Simulation summary

Task: estimate the r²SCAN+rVV10 result for TaO₂F (No. 51) (no spin).
Answer: formation energy per atom -3.26 eV atom⁻¹

Task: estimate the PySCF (B3LYP, small basis) result for GeH3(NMe2), 100 °C.
Answer: reaction energy on oxide -0.41 eV, log10 hole-coating exposure (Pa·s) 5.62 and log10 of the coated area fraction on the slower surface -9.63

Q: What does r²SCAN+D4 give for PtTeS (No. 159)?
A: The formation energy per atom is -0.34 eV atom⁻¹.

Q: What does PBE give for Ca₃SbO(110) surface (No. 221)?
A: The workfunction is 2.94 eV.

Task: estimate the Quantum ESPRESSO (PBE, charged gate) result for CN|Ge1Si1Ge4|CN with 20×10¹² electrons per cm².
Answer: electric-field-induced change in Eg -142 meV

Task: estimate the the study of adsorption in BEEF-vdW (on RPBE's structures) result for the (010) surface of Re10Ga11Si9 (P2).
Answer: BEEF-vdW ensemble spread of the C* binding energy 0.30 eV, BEEF-vdW ensemble spread of the O* binding energy 0.15 eV and BEEF-vdW ensemble uncertainty in the adsorption energy difference between C and O 0.37 eV

Q: What does r²SCAN+rVV10 give for Sr₂P₂Se₆ (No. 14)?
A: The D_calc is 4.43 g cm⁻³ and the E_coh per atom is 3.86 eV atom⁻¹.

Task: estimate the PBE result for Pt₂In₃ (No. 164).
Answer: calculated energy gap 0.00 eV

In experiments on MoN (P63mc), the volume is 10.01 Å³/atom (diffraction).
Task: estimate the r²SCAN+rVV10 result for δ-MoN (No. 186).
Answer: volume per atom 10.0 Å^3/atom

Q: What does r²SCAN+rVV10 give for Si₂Se₃F₂ (No. 31)?
A: The formation energy per atom is -1.45 eV atom⁻¹.

Q: What does B3LYP-D3(BJ) saddle energies with OrbMol vibrations in transition-state theory and a hole-coating simulation give for BF(N₁CC₁)₂ at a reaction temperature of 400 °C?
A: The log10 hole-coating exposure (Pa·s) is 4.69 and the log10 of the coated area fraction on the slower surface is -0.60.

Q: What does r²SCAN give for Mg₂Ni₅B₂(0001) surface (No. 166) (no spin)?
A: The E_surf is 1.75 J m⁻².